DFT results

DSH gives trigonal MgZn2O3 (P3m1) (+2.4% uniaxial strain along [11-20], other dimensions held) a theoretical electronic band gap of 4.35 eV. When MgZn2O3 (alloy, P63mc) is measured, the band gap is 3.99 eV (film, optical transmission). MGGAC predicts that cubic ordered PuAs0.75P0.25 (Pm-3m) (+0.5% biaxial strain in the (001) plane) has a theoretical electronic band gap of 0.00 eV.